[DFT (PBEsol)] graphite (carbon) [P6₃/mmc]: calculated band gap = 0.00 eV; vs expt.: band gap 0.0 eV (graphite, 0 K)
[r2SCAN meta-GGA] Ti₂CS [P6₃/mmc], at a pressure of 2.5 GPa: calculated band gap = 0.00 eV; vs expt.: Ti2CS (MAX phase, P63/mmc) at ambient pressure: band gap 0 eV (a metal, no gap)
[B3LYP] ordered AlAs₀.₅P₀.₅ [P4̄m2]: calculated band gap = 2.74 eV
[GW (G0W0 from PBE)] CdZnSe2 [P-4m2]: calculated band gap = 1.57 eV; vs expt.: CdZnSe2 (alloy, F-43m): band gap 2.1 eV (experimental value quoted from Adachi's 2009 compilation)